monoclinic BiSbTe3 [No. 11] (ε_biax = +1% in the (001) plane, all other strains zero) was studied in HSE03, where its theoretical E_g^dir equals 0.366 eV. HfZrNb2O8 [Pmm2] (-1% biaxial strain in the (001) plane) was studied in PET-MAD-S 1.6 (machine-learned potential), where its strain energy E_s equals 3.903 meV atom⁻¹ and its mean in-plane stress σ_∥ (positive = tensile) equals -5.851 GPa. SnMo3SeTe7 [P3m1] was studied in rev-vdW-DF2, where its cell volume per atom equals 26 Å³/atom. Within DFT-PBEsol, monoclinic NbTaScLuO8 [No. 3] ((010) in-plane biaxial strain of +3%) is found to have a theoretical E_g^dir of 3.434 eV. Mg5ZnO6 [C2/m] (-2.4% uniaxial strain along [100]) was studied in DFT (LDA), where its cell volume per atom equals 9 Å³/atom. monoclinic Pb3Si3Sb8 [No. 6] was studied in DFT-PBE, where its cell volume per atom equals 33 Å³/atom. Within DFT-PBEsol, monoclinic ruthenium gold aluminum boride (Ru3AuAlB7) [No. 6] is found to have a cell volume per atom of 10 Å³/atom. Within HSE06@PBE, orthorhombic CsHClF [No. 46] ((010) in-plane biaxial strain of -1.5%) is found to have a theoretical bandgap of 6.7 eV. Ag3Sb [Pm-3m] (at 10 GPa) was studied in DFT (LDA), where its DOS near E_F (about ±0.2 eV) equals 0.269 states/eV per atom. melilite-type MgSr2Ge2O7 (ε_[001] = +0.5%, uniaxial) was studied in rigid-ion Morse (force field), where its cell volume per atom equals 16 Å³/atom. YTaReZn [F-43m] was studied in MACE-MPA-0 (machine-learned potential), where its cell volume per atom equals 18 Å³/atom. Within DFT-PBEsol, tetragonal Ti-Mo compound TiMo5 [No. 123] (ε_[100] = +1%, uniaxial) (remark: doubtful: the k-mesh, or the interpolation on it, may be too coarse) is found to have a DOS near E_F (about ±0.2 eV) of 0.551 states/eV per atom. Li2Ga2Se3S [Cm] was studied in PET-MAD-S 1.6 (machine-learned potential), where its cell volume per atom equals 22 Å³/atom. Within DFT-PBE, monoclinic magnesium zinc oxide (Mg7ZnO8) [No. 10] ((010) in-plane biaxial strain of -1.5%) is found to have a static dielectric constant ε_0 of 11. Within B3LYP, rhombohedral gallium aluminum oxide (GaAlO3) [No. 160] is found to have a theoretical E_g^dir of 4.778 eV. Experimentally, GaAlO3 (alloy, R-3c) has a band gap of 6.45 eV (film, XPS energy-loss onset). Within DFT-PBE, trigonal GaSrGeH [No. 156] ((10-10) in-plane biaxial strain of -2%) is found to have a min. optical phonon freq. at Γ (imag. as negative) of 113.8 cm^-1. Within DFT-PBEsol, a free-standing 2D crystal of ZnGeI4 is found to have a theoretical bandgap of 1.6 eV. Within DFT-r2SCAN, orthorhombic FeMg3Si2O8 [No. 26] is found to have a cell volume per atom of 10 Å³/atom. tetragonal GeSiO4 [No. 82] was studied in DFT-PBE, where its cell volume per atom equals 16 Å³/atom. Within DFT-PBEsol, tetragonal Os-Pt-Ni compound OsPt2Ni [No. 123] is found to have a min. optical phonon freq. at Γ (imag. as negative) of 113.9 cm^-1. Within SCAN, Hf3SiO8 [Immm] is found to have a hole effective mass (harmonic mean over directions) of 1.739 mₑ. Within DFT-PBE, LiBiO3 [R-3c] is found to have an electron effective mass m* of 0.47 mₑ. Within PBE+D3(BJ), hexagonal NbMoS3Se [No. 187] (remark: doubtful: the average over energy may be far from the value at the Fermi level itself, and can even change the other way) is found to have a DOS near E_F (about ±0.4 eV) of 0.369 states/eV per atom. rhombohedral indium gallium aluminum oxide (InGa2AlO6) [No. 146] was studied in DFT-PBE, where its elastic stiffness constant C33 equals 297.6 GPa, its elastic stiffness constant C44 equals 70.40 GPa, its VRH Poisson's ratio equals 0.307, its longitudinal acoustic velocity (polycrystalline average) equals 7.069 km/s, its v_t (polycrystal) equals 3.728 km/s and its Debye temperature from elastic wave velocities equals 566.5 K.